compound  symmetry  case  lab value  functional  remark  result
Ga6Te5Se  -  sheet  -  PBE  -  mean distance to the nearest neighbour 2.570 Å; height between the outermost atoms 5.089 Å; lattice constant a 7.063 Å; mean distance from Se to its 3 nearest neighbours 2.524 Å; mean distance from Te to its 3 nearest neighbours 2.700 Å
vulcanite (CuTe)  Pmmn  sheet, 2 layers  -  PBE+D3(BJ)  -  work function 4.3 eV
Ni2PdPt  Pmmm, no. 47  (110) surface, 4.3 Å thick layer  -  LDA  doubtful: it includes the strain energy of another functional's geometry  surface energy 2.2 J/m²
AlInO3  R3c, no. 161  indium-site lead, 1/8 substitution  -  RPBE  doubtful: it includes the strain energy of another functional's geometry  substitution energy 2.3 eV
Y2ScInN4  Cm  -  -  PBE  -  lattice constant a 11.14 Å; lattice constant b 3.377 Å; lattice constant c 5.839 Å; density 6.028 g/cm³; mean distance to the nearest neighbour 2.316 Å; β of the conventional cell 99.17 °
NiPdFe  Imm2, no. 44  -  -  EAM (force field)  -  lowest optical phonon at the zone centre (negative if imaginary) 131.6 cm⁻¹
BiSbTe3  R3m, no. 160  2D slab, 2L  -  r²SCAN+D3(BJ)  doubtful  electron affinity 4.3 eV
ordered Al0.5Ga0.5Te0.5Se0.25S0.25  -  2D slab  -  HSE06+D3(BJ)  -  calculated band gap 2.4 eV
AlN  -  (10-10) surface, 8.1 Å thick layer  -  revTPSS  doubtful: it includes the strain energy of another functional's geometry  surface energy 2.3 J/m²
HfNbO4  P4/mmm  (101) surface, 11.6 Å film  -  PBE  -  work function 3.8 eV
ScLu3S4  Pm-3m, no. 221  -  -  r2SCAN  -  formation energy -2.1 eV per atom
Li2TaNbO6  R-3  -  -  PBE  -  lowest optical phonon at the zone centre (negative if imaginary) -120.8 cm⁻¹; mean electronic relative permittivity 5.865; long-wavelength refractive index (mean over directions) 2.422; birefringence (extraordinary less ordinary index) 0.109
calcite CaCO3  R-3c, no. 167  -  electronic permittivity 2.17 (along c, infrared reflectance), refractive index 1.59 (293 K, average value), size of the birefringence 0.172 (calcite, at 589 nm)  PBE+U  -  mean electronic relative permittivity 2.722; long-wavelength refractive index (mean over directions) 1.650; birefringence (extraordinary less ordinary index) -0.186
CrZrHfN3  I4mm, no. 107  -  -  PET-OMat-S (machine-learned potential)  without LO-TO splitting  highest zone-center phonon 665 cm⁻¹
ordered Cd0.5Hg0.5Te0.25Se0.75  P3m1, no. 156  -  -  MACE-MPA-0 (machine-learned potential)  -  volume 32 Å³ per atom
CdCl2-type CdBr2  -  2D slab, 2L  -  PET-MAD-S 1.6+D3(BJ) (machine-learned potential)  -  cleavage energy 0.2 J/m²